Al2O3 in R3m, +1.6% uniaxial strain along [0001]
functional: PBE
length of lattice vector a: 3.028 angstrom
unit cell dimension c: 17.78 angstrom
ρ: 3.599 g/cc
mean NN distance: 1.887 angstrom
shortest Al–X distance (X in the first shell): 1.748 angstrom
longest Al bond length in the first coordination shell: 2.022 angstrom
observed: unstrained Al2O3 (sapphire, R-3c): density = 3.98 g/cm³ (293 K)

La$_2$Ni$_2$I in #187
functional: PBEsol
length of lattice vector a: 4.061 angstrom
unit cell dimension c: 8.706 angstrom
ρ: 6.973 g/cc
mean NN distance: 2.817 angstrom
shortest I–X distance (X in the first shell): 3.437 angstrom
longest I bond length in the first coordination shell: 3.437 angstrom
observed: a = 4.139, c = 8.814 Å (296 K, X-ray diffraction)

Li$_2$GeMoO$_6$ in #148
functional: r²SCAN
length of lattice vector a: 5.009 angstrom
unit cell dimension c: 13.08 angstrom
ρ: 4.881 g/cc
mean NN distance: 1.904 angstrom

rock-salt gallium nitride in #225
functional: PBE
length of lattice vector a: 4.273 angstrom
ρ: 7.127 g/cc
mean NN distance: 2.137 angstrom
shortest Ga–X distance (X in the first shell): 2.137 angstrom
longest Ga bond length in the first coordination shell: 2.137 angstrom
observed: GaN (wurtzite, P63mc): density = 6.15 g/cm³ (300 K)